Compound; Symmetry; Functional; Mean atomic volume [Å³ per atom]; expt.
orthorhombic BaGaBi2; Cmcm; r2SCAN meta-GGA; 35; -
tetragonal Y3ThMn4Si4; P4mm; r2SCAN meta-GGA; 20; -
monoclinic CaHg2Te3; Cc; r2SCAN+rVV10; 38; -
BeSnAsP; Cc; r2SCAN meta-GGA; 21; -
cubic Zn2Si3O8; P4_332; r2SCAN meta-GGA; 10; -
tetragonal BaRuB; P4/nmm; vdW-DF3-opt2; 25; -
monoclinic Sc6TeSe2; P2_1/c; r2SCAN meta-GGA; 23; -
NbMo2C2; R-3m; r2SCAN meta-GGA; 12; -
monoclinic PbGeS3; P2_1/c; r2SCAN+rVV10; 25; -
Ag3O; P-31m; r2SCAN meta-GGA; 15; volume = 15.16 Å³/atom (diffraction)
tetragonal BaLa4Cu4FeO13; P4/m; r2SCAN meta-GGA; 13; -
orthorhombic Rb2PtAs2; Cmcm; r2SCAN+rVV10; 30; -
monoclinic CaGeSe2; Pm; r2SCAN meta-GGA; 25; -
B2 ZrCo; Pm-3m; r2SCAN meta-GGA; 17; volume = 16.29 Å³/atom (diffraction)
tetragonal CoZnGa; P4/nmm; r2SCAN meta-GGA; 13; -
rhombohedral NaTlO2; R-3m; r2SCAN meta-GGA; 13; -